Computed values

formula; space group; system; functional; remark; result; experiment
Au₃Ag₃Al₂; P-62m, hexagonal; -; r2SCAN meta-GGA; -; electrical resistivity at 300 K 11.4 μΩ·cm; -
HgMn3Se3Te; P3m1; -; HSE06 hybrid DFT; not the ground state; "directionally averaged hole effective mass (harmonic mean) 0.251 mₑ; maximum spin magnetic moment on a single atom 4.640 μ_B"; -
CuZn₂BS₄; I-4, tetragonal; -; DFT-LDA; -; "directionally averaged hole effective mass (harmonic mean) 0.448 mₑ; max. Γ phonon freq. (computed cell) 647.4 cm⁻¹"; -
Ca₄Mg₄SeSTe₆; Pm, monoclinic; -; PET-MAD-S 1.6 (machine-learned potential); doubtful: the cell and its end members may not have kept one structure; excess enthalpy over a mechanical mixture of Pm Mg₈SeSTe₆ and Pm Ca₈SeSTe₆ 32.21 meV atom⁻¹; -
CoNiCuAl₃; P3m1, trigonal; ε_biax = +0.8% in the (11-20) plane; r2SCAN meta-GGA; -; mean atomic volume 12.1 Å^3/atom; -
GaB₄As₅; Cm, monoclinic; -; AM05; doubtful: it includes the strain energy of another functional's geometry; E_f 0.01 eV/atom; -
AuZn; P2₁3, cubic; -; HSE12; -; mean atomic volume 16.1 Å^3/atom; AuZn (Pm-3m): volume = 16.23 Å³/atom (diffraction)
CaSc2O4; Fd-3m; -; PET-MAD-S 1.6 (machine-learned potential); -; "lowest q = 0 optical phonon frequency ν_opt (minus sign if imaginary) 161.4 cm⁻¹; average lattice thermal conductivity at room temperature 13.15 W/m·K; average κL at room temperature (isotopically pure) 13.21 W/m·K"; -
BaNa₂Mg; Fm-3m, cubic; lattice parameters set to BaCa₂Mg values; rev-vdW-DF2; -; "DOS near EF (about ±0.2 eV) 0.838 states/eV per atom; mean magnitude of the group velocity on the Fermi surface 4.240 10⁵ m/s"; -
PbPtWO₆; P312, trigonal; -; r2SCAN meta-GGA; -; lowest q = 0 optical phonon frequency ν_opt (minus sign if imaginary) 46.68 cm⁻¹; -
HfMoC; Fmmm, orthorhombic; -; r2SCAN meta-GGA; -; mean atomic volume 13.0 Å^3/atom; -
Cd₄HgSeTe₄; I-4, tetragonal; ε_[110] = +1.2%, uniaxial; PET-MAD-S 1.6 (machine-learned potential); without LO-TO splitting; highest phonon wavenumber at q = 0 (without LO–TO splitting) 165 cm⁻¹; -
La₄HfZr₃Ge₄; C2/m, monoclinic; -; r2SCAN meta-GGA; -; "average distance from Zr to its 8 nearest neighbors 2.971 Å; average distance from Hf to its 8 nearest neighbors 2.957 Å"; -
Al₂Se₅; I4/m, tetragonal; ε_[100] = -2%, uniaxial; AM05; -; "strain-induced change in total energy 1.576 meV atom⁻¹; σ (uniaxial, tension positive) -0.979 GPa"; -
YSi₂NbO₈; I-4, tetragonal; -; PET-OMat-S+D3(BJ) (machine-learned potential); -; compression modulus 215 GPa; -
Zr₄NiCo; I422, tetragonal; -; r2SCAN meta-GGA; -; lowest q = 0 optical phonon frequency ν_opt (minus sign if imaginary) 106.0 cm⁻¹; -